Simulation summary

Crystal, Symmetry, Theory, Remark, Result, expt.
La2Ti2O7, P21, PBE, -, cell length a 7.786 Å; b 5.612 Å; cell length c 13.262 Å; unit-cell angle β 98.49 °, "a = 7.809, b = 5.546, c = 13.014 Å (powder diffraction, on the paper's own axes)"
Ba2TiO4, P21/c, MS2, -, cell length a 6.137 Å; b 7.670 Å; cell length c 11.850 Å; unit-cell angle β 117.42 °, -
D023 HfAl3, I4/mmm, HSE06+D3, -, cell length a 3.923 Å; cell length c 16.862 Å, "a = 3.988, c = 17.157 Å (diffraction)"
α-Ti, P63/mmc, rVV10, -, cell length a 2.938 Å; cell length c 4.655 Å, "a = 2.95, c = 4.68 Å (hcp (α), 293 K, X-ray diffraction)"
Ni2NbAl, Fm-3m, revPBE, -, cell length a 6.024 Å, a = 5.97 Å
C15 LuFe2, -, PBE+D3, -, cell length a 7.055 Å, a = 7.215 Å (MgCu2 type)
Cs2CuNbSe4, Fddd, BLYP, -, cell length a 5.944 Å; b 15.505 Å; cell length c 27.151 Å, "a = 5.804, b = 14.486, c = 25.418 Å (293 K, diffraction, on the paper's own axes)"
B2 CsBr, -, rVV10, -, cell length a 4.278 Å, "a = 4.286 Å (CsCl type, 298 K)"
Rb5Li6B11O22, C2, HSE06, -, cell length a 11.718 Å; b 7.105 Å; cell length c 13.902 Å, -
CsYHgSe3, Cmcm, PBE+D3, -, cell length a 4.222 Å; b 15.906 Å; cell length c 10.991 Å, "a = 4.223, b = 15.839, c = 10.997 Å (153 K, diffraction, on the paper's own axes)"
beta-HfB2O5, -, r²SCAN+D3, -, cell length a 4.373 Å; b 6.894 Å; cell length c 8.950 Å; unit-cell angle β 90.77 °, "a = 4.385, b = 6.906, c = 8.976 Å (X-ray diffraction, on the paper's own axes)"
EuF2, Fm-3m, rVV10, -, cell length a 5.833 Å, a = 5.808 Å (fluorite type (C1))
FeGe2, I4/mcm, r²SCAN+rVV10, -, cell length a 5.884 Å; cell length c 4.889 Å, "a = 5.911, c = 4.951 Å (CuAl2 type)"
CsCu2I3, Cmcm, PBE+D3, -, cell length a 10.157 Å; b 13.039 Å; cell length c 6.100 Å, "a = 10.505, b = 13.147, c = 6.072 Å (diffraction, on the paper's own axes)"
monoclinic SrCrO4, -, r²SCAN+D3, -, cell length a 6.707 Å; b 7.360 Å; cell length c 8.567 Å; unit-cell angle β 126.72 °, "a = 7.065, b = 7.376, c = 6.741 Å (monazite-type, P21/n setting, powder XRD, on the paper's own axes)"
CuH, P63mc, revPBE, -, cell length a 2.885 Å; cell length c 4.613 Å, "a = 2.89, c = 4.61 Å (wurtzite, X-ray and neutron diffraction)"
Au, Fm-3m, rev-vdW-DF2, -, cell length a 4.127 Å, "a = 4.079 Å (fcc, 298 K, X-ray diffraction)"
ICl, P21/c, RPBE, it relaxed far from the starting structure, cell length a 13.547 Å; b 6.382 Å; cell length c 12.136 Å; unit-cell angle β 110.56 °, -
NiSO4, Cmcm, r2SCAN, -, cell length a 5.158 Å; b 7.840 Å; cell length c 6.296 Å, "a = 5.155, b = 7.842, c = 6.338 Å (diffraction, on the paper's own axes)"
O'3-NaNiO2, C2/m, PBE+U, -, cell length a 5.460 Å; b 2.910 Å; cell length c 5.670 Å; unit-cell angle β 111.26 °, "a = 5.319, b = 2.845, c = 5.583 Å (Rietveld refinement of powder X-ray and neutron diffraction, on the paper's own axes)"
Sc5Ge3, P63/mcm, revPBE+D3, -, cell length a 7.844 Å; cell length c 5.757 Å, "a = 7.94, c = 5.88 Å (hexagonal)"
RbBi2, Fd-3m, rVV10, -, cell length a 9.699 Å, a = 9.601 Å (C15 Cu2Mg type)
Mo2BC, Cmcm, vdW-DF2, -, cell length a 3.165 Å; b 17.861 Å; cell length c 3.116 Å, -
beryllonite (NaBePO4), -, r²SCAN0, -, cell length a 8.076 Å; b 7.747 Å; cell length c 16.228 Å; unit-cell angle β 119.78 °, -
Nd3Ga3Ge2O10S3, P-62c, r²SCAN0, -, cell length a 10.008 Å; cell length c 7.337 Å, "a = 10.016, c = 7.337 Å (hexagonal, single crystal)"
C15 GdFe2, Fd-3m, r²SCAN+rVV10, -, cell length a 7.345 Å, a = 7.394 Å (MgCu2 type)
Zn2PN3, Cmc21, rev-vdW-DF2, -, cell length a 9.352 Å; b 5.467 Å; cell length c 4.969 Å, "a = 9.418, b = 5.44, c = 4.948 Å (powder X-ray diffraction, on the paper's own axes)"
K2Au2SnS4, P-1, PBE0, it relaxed far from the starting structure, cell length a 7.910 Å; b 10.053 Å; cell length c 10.693 Å; α 57.75 °; unit-cell angle β 67.16 °; interaxial angle gamma 54.16 °, -
InSb2S4Cl, C2/m, vdW-DF2, -, cell length a 20.674 Å; b 4.032 Å; cell length c 11.946 Å; unit-cell angle β 117.82 °, "a = 19.877, b = 3.852, c = 11.484 Å (293 K, X-ray diffraction, on the paper's own axes)"
chalcopyrite CuAlSe2, I-42d, LDA, -, cell length a 5.497 Å; cell length c 10.937 Å, "a = 5.617, c = 10.92 Å (chalcopyrite, 298 K)"
RbInS2, C2/c, revPBE, -, cell length a 11.496 Å; b 11.495 Å; cell length c 16.171 Å; unit-cell angle β 100.24 °, "a = 11.065, b = 11.064, c = 15.58 Å (single crystal, 153 K, single-crystal X-ray diffraction, on the paper's own axes)"
AlI3, P21/c, rev-vdW-DF2, -, cell length a 9.582 Å; b 6.020 Å; cell length c 11.873 Å; unit-cell angle β 107.88 °, -